formula; space group; system; method; result; experimental value
orthorhombic Au2TlP2; Cmcm; -; r²SCAN; total magnetic moment per atom 0.00 μB per atom; -
tetragonal Rh6Ir3Au; P4/mmm; -; r²SCAN; formation energy from the elements 0.02 eV/atom; -
orthorhombic Fe3GaAlB3; Pmma; -; r²SCAN; calculated energy gap 0.00 eV; -
monoclinic ZrAs2O7; P21/c; -; r²SCAN; "mass per unit volume 3.60 g/cm³; energy above the convex hull of competing phases -28 meV per atom; crystal binding energy relative to isolated atoms 5.18 eV/atom"; -
HgS2O7; P21/c; (010) surface; HSE06, with the vacuum from r2SCAN+rVV10; "HSE06 ionisation potential (IP) 9.72 eV; electron affinity χ of the lowest-energy surface calculated with HSE06 5.17 eV"; -
orthorhombic LaMg2Pd(112); Cmcm; -; r2SCAN+rVV10; workfunction 3.55 eV; -
LaGa2; P6/mmm; -; r²SCAN; total magnetic moment per atom 0.00 μB per atom; -
perovskite KZnF3; Pm-3m; -; r²SCAN; atomic volume 13.2 A^3/atom; volume = 13.29 Å³/atom (diffraction)
orthorhombic BaIrGa; Pnma; -; a learned potential, on a structure that the potential relaxed and DFT didn't; "MLIP-relaxed volume (no DFT relaxation) 23.14 A^3/atom; MLFF formation energy E_form of the MLFF-optimised structure without DFT re-optimisation -0.337 eV/atom; MLIP energy above competing phases (MLIP-relaxed structure, no DFT relaxation) 144 meV per atom"; -
KCu4AsS4; P21; -; r²SCAN; formation energy from the elements -0.47 eV/atom; -
tetragonal ZnAl2Te4(100); I-4; -; r2SCAN+rVV10; "E_vac − E_VBM (semilocal DFT) 6.02 eV; semilocal electron affinity χ = E_vac − E_C 4.12 eV"; -
tetragonal GaAlWO6; P42nm; -; HSE06; calculated energy gap 2.90 eV; -